Sm3InS6 (Pnnm) by HSE06 (remark: 4f levels left out) → calculated Eg 1.62 eV
KVO3 (P4mm) by HSE06 → calculated Eg 1.08 eV; vs experimental value: KVO3 (Pbcm): band gap 3.1 eV (powder, 295 K, diffuse reflectance)
Ag2PdCl4 (Cmce) by G0W0 with spin-orbit coupling → calculated Eg 2.53 eV
K2TaNbO6 (Cm) by HSE06 → calculated Eg 3.57 eV; vs experimental value: KTa0.5Nb0.5O3 (alloy): band gap 3.6 eV
AgZn3AlTeS4 (P1) by HSE06 → calculated Eg 2.93 eV
Y3Ni2ZnN (Fd-3m) by r2SCAN → calculated Eg 0.00 eV
Sr23ThHfTe7O48 (P-1) by r2SCANh → calculated Eg 3.85 eV
TiV2Tc3 (P-3m1) by r2SCAN → calculated Eg 0.00 eV
CuZn7Ge7TaO24 (P1) by DD-r2SCANH with spin-orbit coupling → calculated Eg 2.41 eV
Hf2IrPdSnAs (R3m) by r2SCAN → calculated Eg 0.45 eV
Pb2Ta2O7 (C2) by HSE06 → calculated Eg 3.80 eV
Sr10V6O25 (P-6) by r2SCAN → calculated Eg 2.53 eV
CsMgSiTe3 (P-31m) by HSE06 → calculated Eg 2.55 eV
Ca23ZrW7PoO48 (P-1) by r2SCANh → calculated Eg 1.99 eV
tetragonal YOF (P4/nmm) by HSE06 → calculated Eg 6.64 eV; vs experimental value: YOF (R-3m): band gap 7.2 eV (powder)
Zn3As2Se6 (I-43m) by HSE06 → calculated Eg 2.71 eV